Simulation summary

CaCN2 in R-3m, +2.4% uniaxial strain along [11-20] | GW (G0W0@PBE) | calculated band gap E$_{g}$: 5.30 eV
zinc-blende AlAs in F$\bar{4}$3m, No. 216, under uniaxial strain of -1.5% in the [111] direction | RPBE | calculated band gap E$_{g}$: 1.46 eV [observed: unstrained AlAs (cubic, F-43m): band gap 2.16 eV (indirect)]
ordered Ta$_{0.125}$Nb$_{0.875}$C in Fmm2, No. 42 | DFT-PBE | calculated band gap E$_{g}$: 0.00 eV
TaTiCrC in P$\bar{3}$m1, No. 164, in the TaVCrC lattice | DFT (r2SCAN) | calculated band gap E$_{g}$: 0.00 eV
W2MoSi6 in C222, -2% biaxial strain in the (010) plane | HSE03 (remark: doubtful: so small a gap may close between the k-points) | calculated band gap E$_{g}$: 0.05 eV
ordered HfS$_{0.5}$Se$_{1.5}$ in C2, No. 5 | HSE06@PBE | calculated band gap E$_{g}$: 2.57 eV [observed: HfS0.5Se1.5 (alloy, P-3m1): band gap 1.35 eV (300 K, optical absorption edge)]
NbV3Se8 in C2/m | HSEsol | calculated band gap E$_{g}$: 0.00 eV
Na$_{2}$Li$_{2}$OTe in R$\bar{3}$m, No. 166 | HSE06@PBE | calculated band gap E$_{g}$: 1.33 eV
InAlSb2 in P3m1, +1.5% uniaxial strain along [11-20] | GW (G0W0@PBE) | calculated band gap E$_{g}$: 0.82 eV
NbWSi4 in Cmmm | DFT (r2SCAN) | calculated band gap E$_{g}$: 0.00 eV
SrSnO3 in P4/mbm, -2.25% biaxial strain in the (001) plane | HSE06@PBE | calculated band gap E$_{g}$: 3.25 eV [observed: unstrained SrSnO3 (orthorhombic perovskite, Pnma): band gap 4.27 eV (indirect)]
SnSi$_{5}$C$_{6}$ in Cm, No. 8, under biaxial strain of -3% in the (001) plane | GW (G0W0@PBE) | calculated band gap E$_{g}$: 2.00 eV
ordered In$_{0.5}$Sc$_{0.5}$N in P3m1, No. 156, (0001) in-plane biaxial strain of +2%, no out-of-plane cell relaxation | GW (G0W0@PBE) | calculated band gap E$_{g}$: 1.92 eV
ZrTaNbVC4 in R3m, +2% biaxial strain in the (0001) plane | r2SCAN+D3(BJ)-ATM+SOC | calculated band gap E$_{g}$: 0.00 eV
cubic perovskite BaTiO$_{3}$ | hybrid DFT (HSE06) | calculated band gap E$_{g}$: 3.15 eV [observed: band gap 3.41 eV (thermal gap from high-temperature equilibrium conductivity (above 600 C), conductivity minimum vs PO2)]
YCrO$_{3}$ in R$\bar{3}$c, No. 167, (0001) in-plane biaxial strain of -1.5%, no out-of-plane cell relaxation | DFT (LDA) | calculated band gap E$_{g}$: 1.20 eV
pyrite-type SnO2 in Pa-3, at 6 GPa | DFT-PBE (remark: doubtful) | calculated band gap E$_{g}$: 0.97 eV [observed: SnO2 (rutile, P42/mnm) at ambient pressure: band gap 3.7 eV (0 K)]
La in Fm$\bar{3}$m, No. 225, at 8 GPa | PBEsol+D3(BJ) | calculated band gap E$_{g}$: 0.00 eV [observed: La (P63/mmc) at ambient pressure: band gap 0 eV (a metal, no gap)]
ordered Ga$_{0.5}$Al$_{0.5}$N in R3m, No. 160 | WC | calculated band gap E$_{g}$: 2.65 eV
CuGaAsCl in I2$_{1}$2$_{1}$2$_{1}$, No. 24, under biaxial strain of -0.8% in the (100) plane | DFT (r2SCAN) | calculated band gap E$_{g}$: 0.54 eV
TiGe in F$\bar{4}$3m, No. 216 | GW (G0W0@PBE) | calculated band gap E$_{g}$: 0.48 eV
ordered AlP$_{0.75}$Sb$_{0.25}$ in Cm, No. 8 | WC | calculated band gap E$_{g}$: 0.62 eV
AsTe in Fm$\bar{3}$m, No. 225, under biaxial strain of +0.5% in the (001) plane | DFT-PBEsol | calculated band gap E$_{g}$: 0.00 eV
GaBNAs in P$\bar{6}$m2, No. 187 | HSE03 | calculated band gap E$_{g}$: 0.38 eV
Nb$_{6}$PtAu in Pm$\bar{3}$, No. 200, under biaxial strain of -0.8% in the (001) plane | DFT-PBE | calculated band gap E$_{g}$: 0.00 eV
WAsBr in P$\bar{6}$m2, No. 187, in the WPBr lattice | vdW-DF | calculated band gap E$_{g}$: 0.00 eV
orthorhombic MgSiN2 in Pna21, +2% uniaxial strain along [100] | HSE06@PBE | calculated band gap E$_{g}$: 5.23 eV [observed: unstrained MgSiN2 (wurtzite-type superstructure, orthorhombic, Pna21): band gap 5.6 eV (powder, X-ray absorption and emission spectroscopy)]
Ni3Cu3Sn2 in Pm, -2% uniaxial strain along [100] | DFT-PBE | calculated band gap E$_{g}$: 0.00 eV
cubic GeTe in Fm-3m | DFT-PBEsol | calculated band gap E$_{g}$: 0.20 eV [observed: GeTe (amorphous): optical gap 0.7 eV (298 K, Tauc extrapolation, optical absorption)]
Ta2Si4C5Ge in P3m1 | DFT (r2SCAN) | calculated band gap E$_{g}$: 0.00 eV
spinel Hf$_{3}$N$_{4}$ | DFT-PBE | calculated band gap E$_{g}$: 1.01 eV [observed: Hf3N4 (I-43d): band gap 1.8 eV (at an unstated temperature, by x-ray absorption and emission)]
M'-YTaO$_{4}$ in P2/c, No. 13, under biaxial strain of -1.5% in the (100) plane | HSE06@PBE | calculated band gap E$_{g}$: 5.90 eV [observed: YTaO4 (P2/c): optical gap 5.1 eV (at an unstated temperature, from absorption and luminescence, on a powder)]